DFT results

According to r2SCAN, Li4Mn2AgAs3 (Imm2, #44) has a mean atomic volume of 17.0 Å3/atom.
According to evGW0 from r2SCAN, magnesium tetraphosphide (MgP4) (P2_1/c, #14) has a minimum direct band gap (evGW0) of 1.67 eV.
According to r2SCAN+D4, monoclinic germanium arsenide has a ΔEf of -0.06 eV per atom.
At the r2SCANh level, Ca2(SeO3)(SeO4) (P-1, #2) shows a calculated lowest direct bandgap of 5.47 eV, a ρ_calc of 3.75 g/cm³ and a ΔE vs. competing phases of 10 meV atom⁻¹.
According to r2SCAN, MnCoPt2 (P4/mmm) has a ΔEf of -0.43 eV per atom.
At the r2SCAN+rVV10 level, ordered PdSe0.5S1.5 (P2_1, #4) shows a ΔEf of -0.33 eV per atom.
At the r2SCAN level, the (10-14) facet of NbMoC2 (R-3m, #166) shows a surface energy γ of 1.23 J m⁻².
According to r2SCAN+D4, TaTeBr3 (P2/c, #13) has a mean atomic volume of 30.7 Å3/atom.
As measured, LuS (Fm-3m) has a formation enthalpy of -416.6 kJ/mol (powder, 298 K, Knudsen effusion mass spectrometry with Gibbs-Duhem integration). According to PBE, rock-salt lutetium monosulfide has a ΔEf of -1.82 eV per atom.
At the HSE06 level, TiRhAs (F-43m, #216) shows a calculated lowest direct bandgap of 2.37 eV.
In experiments on YSb (Fm-3m), the volume is 29.28 Å³/atom (diffraction). At the r2SCAN+rVV10 level, yttrium antimonide (YSb) (P6_3/mmc, #194) shows a mean atomic volume of 36.5 Å3/atom.
At the r2SCAN level, Pd2NiSi (Pnma, #62) shows a mean atomic volume of 13.3 Å3/atom.
According to r2SCAN+rVV10, NbI3 (Pmmn) has a mean atomic volume of 36.0 Å3/atom.
According to r2SCAN, cesium lithium tungstate (CsLiWO4) (I-4, #82) has a ΔEf of -2.35 eV per atom.
According to r2SCAN+U, CsCrF3 (C2/c, #15) has a ρ_calc of 4.10 g/cm³.
At the r2SCAN level, Ru2FeGa (Fm-3m, #225) shows a largest local moment of 3.10 μB, a magnetization of 0.00 T, a modulus of the electron spin polarization P(EF) of 0.0 % and an energy by which FM order is favored over the best competing order of -43.6 meV per magnetic atom.
At the r2SCAN level, AgHgSI (P2221) shows a ΔEf of -0.25 eV per atom.
According to r2SCAN+rVV10, MgGa2ZrN4 (P-3m1) has a mean atomic volume of 11.5 Å3/atom.
At the r2SCAN+U level, chromium niobate (CrNbO4) (Cmcm, #63) shows a mean atomic volume of 10.8 Å3/atom.
At the r2SCAN level, rhombohedral europium oxyfluoride shows a mean atomic volume of 14.0 Å3/atom.
According to PBEsol, silver bismuth telluride (AgBiTe2) (Pnma, #62) has a magnetization M of 0.00 μB per atom.
At the r2SCAN+U level, Mn2FeMoO6 (P1, #1) shows a magnetization M of 0.40 μB per atom.
At the HSE06 level, Ge2SbAsTe5 (P3m1, #156) shows a calculated electronic band gap of 0.38 eV.
According to r2SCAN+rVV10, RbNi6O11 (P31m, #157) has a ρ_calc of 4.62 g/cm³ and a crystal binding energy relative to isolated atoms of 4.47 eV per atom.